Ga2AlN3 [P3m1] was studied in PW91, where its mean atomic volume equals 11.6 Å^3/atom. Within DFT-PBEsol, MgCdHgO3 [Cmc2_1] is found to have a mean atomic volume of 15.1 Å^3/atom. Y2Hf2O5Se2 [I4/mmm] (pressurized to 4 GPa) was studied in PET-OMAD-S (machine-learned potential), where its mean atomic volume equals 16.3 Å^3/atom. Measurements on unstrained FeF3 (R-3c) find a volume of 12.98 Å³/atom (diffraction). FeF3 [Pm-3m] (+0.8% biaxial strain parallel to (001)) was studied in DFT-r2SCAN, where its mean atomic volume equals 14.6 Å^3/atom. Within DFT-PBE, VWSi4 [C2/m] is found to have a mean atomic volume of 13.3 Å^3/atom. PbSrTi2O6 [P4mm] was studied in DFT-PBE, where its mean atomic volume equals 12.6 Å^3/atom. ZrReS4 [P-6m2] was studied in DFT (LDA), where its mean atomic volume equals 18.8 Å^3/atom. In the lab, Sr3V2O8 (R-3m) shows a volume of 14.10 Å³/atom (diffraction). Within MACE-MPA-0 (machine-learned potential), palmierite-type Sr3V2O8 is found to have a mean atomic volume of 14.7 Å^3/atom. Within DFT-PBE, TiNbGe2 [Cmmm] (pressurized to 7.5 GPa) is found to have a mean atomic volume of 15.8 Å^3/atom. In the lab, unstrained SiO2 (P63/mmc) shows a volume of 15.23 Å³/atom (diffraction). beta-tridymite SiO2 [P6_3/mmc] (under uniaxial strain of +1.6% in the [0001] direction) was studied in non-SCC DFTB (tight binding), where its mean atomic volume equals 16.3 Å^3/atom. Within PET-MAD-S 1.6 (machine-learned potential), Ta3W4 [R3] is found to have a mean atomic volume of 16.7 Å^3/atom. Measurements on unstrained FeSO4 (Pnma) find a volume of 11.81 Å³/atom (293 K, diffraction). Within MACE-MPA-0 (machine-learned potential), FeSO4 [Pnma] (under uniaxial strain of +3% in the [001] direction) is found to have a mean atomic volume of 12.7 Å^3/atom. Experimentally, Pd2Si (P-62m) has a volume of 13.94 Å³/atom (diffraction). Pd2Si [Pnnm] was studied in PET-OMat-S (machine-learned potential) (remark: doubtful: it relaxed to a cell whose proportions differ from the given one's by over 8%), where its mean atomic volume equals 15.3 Å^3/atom. TiMoCu2 [P4mm] was studied in DFT-PBEsol, where its mean atomic volume equals 13.7 Å^3/atom. In experiments on unstrained CoGa (Pm-3m), the volume is 11.98 Å³/atom (diffraction). B2 CoGa [Pm-3m] (under uniaxial strain of +0.8% in the [111] direction) was studied in DFT-r2SCAN, where its mean atomic volume equals 11.6 Å^3/atom. Within PBE+U, Rb4CdMn3F12 [Cmmm] is found to have a mean atomic volume of 16.6 Å^3/atom. In experiments on CoSi2 (Fm-3m) at ambient pressure, the volume is 12.87 Å³/atom (diffraction). Within PET-OMat-S (machine-learned potential), fluorite-type CoSi2 [Fm-3m] (at 3 GPa) is found to have a mean atomic volume of 12.6 Å^3/atom. Within CHGNet 0.3.0 (machine-learned potential), HfMoN2 [P-6m2] (+1% biaxial strain parallel to (11-20)) is found to have a mean atomic volume of 10.7 Å^3/atom. As measured, GeO2 (P42/mnm) has a volume of 9.23 Å³/atom (diffraction). β-quartz GeO2 was studied in rigid-ion Morse (force field), where its mean atomic volume equals 17.1 Å^3/atom. In the lab, unstrained TiO2 (P42/mnm) shows a volume of 10.41 Å³/atom (diffraction). Within GFN1-xTB (tight binding), rutile TiO2 (+0.5% biaxial strain parallel to (001)) is found to have a mean atomic volume of 9.3 Å^3/atom. Within DFT-PBE, AlB3N4 [P3m1] (-1% biaxial strain parallel to (11-20)) is found to have a mean atomic volume of 7.0 Å^3/atom. Measurements on Pt3Ag (Pm-3m) find a volume of 14.83 Å³/atom (diffraction). L12 Pt3Ag [Pm-3m] was studied in DFT-PBEsol, where its mean atomic volume equals 15.3 Å^3/atom. Within MACE-MPA-0 (machine-learned potential), Sr2RuPbO6 [I4/m] is found to have a mean atomic volume of 14.5 Å^3/atom. Within PET-OMat-S (machine-learned potential), PbSnSeTe [P4/mmm] (at 2 GPa) is found to have a mean atomic volume of 30.5 Å^3/atom.